Computed values

1. Hf3Si4C7 in R3m: DFT (r2SCAN) (remark: without LO-TO splitting) highest optical phonon frequency at Γ 867 cm^-1
2. CuTlSe2 in P-4m2: PET-OMAD-S (machine-learned potential) (remark: without LO-TO splitting) highest optical phonon frequency at Γ 191 cm^-1
3. hexagonal Y2O3 in P-3m1: rVV10 (remark: without LO-TO splitting) highest optical phonon frequency at Γ 491 cm^-1; vs experiment: Y2O3 (Ia-3): highest zone-centre phonon = 592 cm⁻¹ (powder, Raman)
4. Cd5HgZn2Te8 in P3m1: DFT (PBEsol) (remark: without LO-TO splitting) highest optical phonon frequency at Γ 185 cm^-1
5. MgCu4In in F-43m: DFT (r2SCAN) (remark: without LO-TO splitting) highest optical phonon frequency at Γ 307 cm^-1
6. AgInSe2 in R-3m, +1.5% [1-100] uniaxial strain, lateral dimensions fixed: PET-OMAD-S (machine-learned potential) (remark: without LO-TO splitting) highest optical phonon frequency at Γ 154 cm^-1; vs experiment: unstrained AgInSe2 (I-42d): highest zone-centre phonon = 219 cm⁻¹ (single crystal, polarised far-infrared reflectivity at room temperature)
7. LiAlI4 in I-4, ε_biax = -0.5% in the (100) plane: DFT (PBEsol) (remark: without LO-TO splitting) highest optical phonon frequency at Γ 335 cm^-1
8. ZrPt2Ga in P63/mmc: hybrid DFT (HSE06) (remark: without LO-TO splitting) highest optical phonon frequency at Γ 223 cm^-1
9. Nb2C in P-3m1, -1.2% uniaxial strain along [0001]: DFT (PBEsol) (remark: without LO-TO splitting) highest optical phonon frequency at Γ 637 cm^-1
10. ZrNb2WP4 in Pmm2: DFT (PBEsol) (remark: without LO-TO splitting) highest optical phonon frequency at Γ 409 cm^-1
11. monoclinic BaBiO3 in C2/m: DFT (r2SCAN) (remark: without LO-TO splitting) highest optical phonon frequency at Γ 515 cm^-1; vs experiment: highest zone-centre phonon = 570 cm⁻¹ (monoclinic distorted perovskite, Raman scattering)
12. CaAl2As2 in R-3m: DFT (r2SCAN) (remark: without LO-TO splitting) highest optical phonon frequency at Γ 430 cm^-1